DFT results

compound; symmetry; system; functional; remark; result; observed
orthorhombic Cd₂BeO₃; Imm2, orthorhombic; -1.6% biaxial strain in the (001) plane; MACE-MPA-0+D3(BJ) (machine-learned potential); without LO-TO splitting; highest optical phonon frequency at Γ 736 cm-1; -
rutile WO₂; -; -1% biaxial strain in the (100) plane; PBEsol; -; "electronic density of states near the Fermi level (within about 0.2 eV) 0.235 states/eV per atom; Drude plasma energy ħω_p averaged over directions 4.151 eV; product of resistivity and electron mean free path, averaged over directions 17.08 10⁻¹⁶ Ω m²; E_strain 2.582 meV/atom; avg. in-plane stress (+ = tension) -3.869 GPa"; -
MoCoP; P-62m; -; PBEsol+DMFT; -; computed energy band gap 0.00 eV; -
Mg2GaBiO6; R3; -1.5% biaxial strain in the (10-10) plane; PBEsol; without LO-TO splitting; highest optical phonon frequency at Γ 631 cm-1; -
NbW3; Immm; -; LDA; -; average volume per atom 15.7 A^3/atom; -
hexagonal ordered W₀.₂₅Mo₀.₇₅Se₂; P6̄m2, hexagonal; +0.75% uniaxial strain along [11-20]; GFN1-xTB (tight binding); doubtful: it relaxed to a cell whose proportions differ from the given one's by over 8%; "E_strain 0.444 meV/atom; stress along the uniaxial loading direction (positive for tension) 0.959 GPa"; -
ZrGaGe2; I4/mmm; -; PET-OMAD-S (machine-learned potential); -; average volume per atom 17.1 A^3/atom; -
rhombohedral CuIn₂Au₂Sb; R3m, rhombohedral; -; BEEF-vdW; doubtful: it includes the strain energy of another functional's geometry; E_f 0.01 eV atom⁻¹; -
tetragonal Ni₂AgMo; I4/mmm, tetragonal; -; TM; -; average volume per atom 13.1 A^3/atom; -
Ag2ZnSiS4; Pc; -; LDA; doubtful: it includes the strain energy of another functional's geometry; E_f -0.56 eV atom⁻¹; -
Mg2ZnSi; Amm2; -; HSE06; -; "electronic density of states near the Fermi level (within about 0.2 eV) 0.244 states/eV per atom; mean Fermi velocity ⟨v_F⟩ 9.595 10⁵ m/s"; -
Pb7S5Se2; R-3m; -; r2SCAN; -; E_f -0.69 eV atom⁻¹; -
pyrite FeS₂; -; at 10 GPa; LDA; -; computed direct gap E_g,dir 0.223 eV; -
ZrCuSn; P63mc; -; r2SCAN; -; bulk resistivity × MFP, c direction 11.55 10⁻¹⁶ Ω m²; -
cubic Rh₄Zr₄AsP₃; P4̄3m, cubic; -; r2SCAN; -; average volume per atom 17.9 A^3/atom; -
monoclinic Bi₂Au₂KCs₃; Pm, monoclinic; -; PBEsol; -; computed energy band gap 0.83 eV; -
NaLi2LaP2; P-3m1; -; PBEsol; -; bulk modulus B_0 54 GPa; -
tetragonal AlRu; P4/mmm, tetragonal; -; r2SCAN+SOC; -; electronic density of states near the Fermi level (within about 0.4 eV) 0.731 states/eV per atom; -
trigonal Al₃GaN₂P₂; P3m1, trigonal; +4.5% biaxial strain in the (0001) plane, other dimensions held; HSE06; -; computed energy band gap 0.32 eV; -
rhombohedral Hg₂Pb₃SSe₄; R3m, rhombohedral; on the lattice of Cd3Hg2SSe4; LDA; -; computed energy band gap 0.00 eV; -
monoclinic HgCu₂SiSTe₂Se; Cm, monoclinic; +1.2% shear strain between [001] and [010]; PBEsol; -; lowest zone-center optical phonon frequency (negative if imaginary) 23.01 cm-1; -
monoclinic LuFCl₂; C2/c, monoclinic; at 4 GPa; r2SCAN; -; "lowest zone-center optical phonon frequency (negative if imaginary) 88.85 cm-1; direction-averaged optical dielectric constant 3.441; mean long-wavelength refractive index 1.855"; -
rhombohedral TaSe₂; R3̄m, rhombohedral; +3% biaxial strain in the (0001) plane; r2SCAN+D3(BJ); -; lowest zone-center optical phonon frequency (negative if imaginary) 142.4 cm-1; -
CaV2O6; C2/m; -3% biaxial strain in the (001) plane; r2SCAN; doubtful: two programs disagree under PBEsol; cell parameter a 9.809 Å; CaV2O6 (C2/m): a = 10.063, b = 3.674, c = 7.04 Å (powder, synchrotron X-ray diffraction, on the paper's own axes)
CuSnBi; F-43m; at 3 GPa; PBEsol+D3(BJ); -; average volume per atom 21.9 A^3/atom; -
hexagonal Rh₃W; P6₃/mmc, hexagonal; -; r2SCAN; -; "density ρ 14.56 g/cm^3; average nearest-neighbor distance 2.682 Å; cell parameter a 5.465 Å; length of lattice vector c 4.342 Å; mean bond length at the Rh site for 12-fold coordination 2.708 Å"; a = 5.453, c = 4.35 Å (ε', D019 Ni3Sn-type)
hexagonal RuTiAs; P6̄2m, hexagonal; -; HSE06; -; electronic density of states near the Fermi level (within about 0.2 eV) 0.474 states/eV per atom; -
cubic Ru₄NiCo₃; Im3̄m, cubic; on the lattice of Co3NiMn4; PBEsol+DMFT; -; computed energy band gap 0.00 eV; -
VMn2; C2/m; -; LDA; doubtful; magnetic moment 0.59 Bohr magnetons per atom; -
monoclinic BiCd₃ClI₂; Pm, monoclinic; -; AM05; -; computed direct gap E_g,dir 0.217 eV; -
HgZnS2; Cm; -; LDA; -; average volume per atom 21.7 A^3/atom; -
orthorhombic Au₂K₂SeS; Pmc2₁, orthorhombic; -; PBEsol; -; "directionally averaged hole effective mass (harmonic mean) 2.198 mₑ; Voigt–Reuss–Hill shear modulus 4.27 GPa; aggregate Young's modulus Y (VRH) 11.42 GPa; frequency of the highest optical mode at Γ in the computed cell 335.8 cm-1; mixing energy relative to KAuS and KAuSe in the Pnma structure 1.715 meV/atom; polycrystalline Poisson's ratio ν (Hill average) 0.337"; -